Simulation summary

Crystal; Space group; Case; Theory; Remark; Result; experimental value
trigonal Cu₂Sb₂Sr; P3̄m1; -; DFT (PBE); -; DOS within ~0.2 eV of EF 0.483 states/eV per atom; -
sinoite (N₂OSi₂); -; -2% (001) biaxial strain; DFT (PBEsol); without LO-TO splitting; highest phonon wavenumber at q = 0 (without LO–TO splitting) 1076 1/cm; -
TiV3O6; R3; -0.5% biaxial strain in the (0001) plane; HSEsol; -; maximum site-projected spin moment 1.749 μ_B; -
rhombohedral GeIn₂S₂Te₂; R3m; -; DFT (LDA); -; volume 24.1 A^3/atom; -
tetragonal Br₅CoCs₃; I4/mcm; -2% (001) biaxial strain; DFT (PBE); -; εzz (z normal to the (001) plane) 1.943 %; -
Ta2PVO10; Pm; -; DFT (LDA); -; volume 10.6 A^3/atom; -
Bi₂S₃; -; two-dimensional structure; PBEsol+D3(BJ); -; VBM depth below vacuum 5.80 eV; -
Bi2PbZrO6; Pmm2; -; DFT (PBEsol); -; calculated minimum direct energy gap 1.025 eV; -
orthorhombic Al₉Ta₂Ti; Fmmm; +1% (001) biaxial strain; PET-OMat-S (machine-learned potential); -; "ΔE vs. the undeformed cell 2.877 meV atom⁻¹; avg. in-plane stress (+ = tension) 2.855 GPa"; -
tetragonal BaTiO3; P4mm; +0.75% biaxial strain in the (001) plane; DFT (PBEsol); without LO-TO splitting; highest phonon wavenumber at q = 0 (without LO–TO splitting) 504 1/cm; unstrained BaTiO3 (P4mm): highest zone-centre phonon = 519 cm⁻¹ (polycrystal, Raman)
CaLa2SnO6; P21/c; -; MACE-MPA-0 (machine-learned potential); without LO-TO splitting; highest phonon wavenumber at q = 0 (without LO–TO splitting) 588 1/cm; -
monoclinic Al₂Ga₃InN₆; Cm; -3% (001) biaxial strain; DFT (PBE); -; calculated minimum direct energy gap 2.112 eV; -
Ca2N; R-3m; -; DFT (PBEsol); -; heat of formation -0.86 eV per atom; -
HfS2; P63mc; -; PBE+D3(BJ); -; volume 22.0 A^3/atom; -
hexagonal ordered In₀.₅Ga₀.₅Se; P6₃mc; -; PBE+D3(BJ); without LO-TO splitting; highest phonon wavenumber at q = 0 (without LO–TO splitting) 270 1/cm; -
monoclinic HfNbO₈Ti₂; Cm; -1.6% (100) biaxial strain; SevenNet-l3i5 (machine-learned potential); -; volume 13.2 A^3/atom; -
tetragonal Cr₂NaO₄; I4₁/amd; at the lattice parameters of NaMo₂O₄; DFT (PBE); -; maximum site-projected spin moment 2.583 μ_B; -
wurtzite GaP; P6₃mc; -; HSE06@PBE; -; calculated bandgap 2.18 eV; GaP (P63mc): band gap = 2.19 eV (nanostructure, film, 10 K, photoluminescence excitation)
orthorhombic ordered PtGe₀.₅Si₀.₅; Pmc2₁; uniaxial [100] strain of +0.8%; DFT (PBEsol); -; "DOS within ~0.2 eV of EF 0.231 states/eV per atom; ΔE vs. the undeformed cell 0.425 meV atom⁻¹; stress along the uniaxial loading direction (positive for tension) 1.103 GPa"; -
rhombohedral N₇Sc₄Y₃; R3m; -; DFT (PBE); -; volume 12.9 A^3/atom; -
tetragonal Co₉Ta₂Ti; P4/mmm; -; DFT (LDA); -; calculated bandgap 0.00 eV; -
GaN; -; sheet; DFT (PBEsol); -; electron affinity (EA) 3.25 eV; -
rhombohedral Ni₃O₆S; R3; +1.5% (0001) biaxial strain; hybrid DFT (HSE06); not the ground state; maximum site-projected spin moment 1.712 μ_B; -
monoclinic LuO₈Ta₂Y; P2; -; SCAN; doubtful: it includes the strain energy of another functional's geometry; heat of formation -3.58 eV per atom; -
MoSe₂; -; two-dimensional structure; DFT (PBEsol); -; "lattice parameter along the a axis 3.267 Å; average nearest-neighbour interatomic distance 2.515 Å; separation of the outermost nuclei along the surface normal 3.329 Å; shortest Se nearest-neighbour distance 2.515 Å; longest Se bond length in the first coordination shell 2.515 Å"; -
rhombohedral Cd₃SSe₃Zn; R3m; -; PET-OMat-S (machine-learned potential); -; volume 27.3 A^3/atom; -
tetragonal C₂TaW; P4/mmm; +2.4% (001) biaxial strain; DFT (PBEsol); -; volume 11.0 A^3/atom; -
AlN; -; +3% (0001) biaxial strain; DFT (r2SCAN); without LO-TO splitting; highest phonon wavenumber at q = 0 (without LO–TO splitting) 719 1/cm; AlN (F-43m): highest zone-centre phonon = 646 cm⁻¹ (film, infrared spectroscopic ellipsometry)
TiCr3O6; R3; -; DFT (PBEsol); -; "DOS within ~0.2 eV of EF 0.414 states/eV per atom; spin polarization near EF -95.37 %; maximum site-projected spin moment 2.343 μ_B"; -
rhombohedral ordered GeS₀.₅Se₀.₅; R3̄m; -; DFT (LDA); without LO-TO splitting; highest phonon wavenumber at q = 0 (without LO–TO splitting) 203 1/cm; -
hexagonal MoSeTe; P6₃mc; -; vdW-DF-cx; -; directionally averaged hole effective mass (harmonic mean) 1.105 m₀; -
K2VOF5; C2/c; -; PBE+U; -; volume 17.5 A^3/atom; -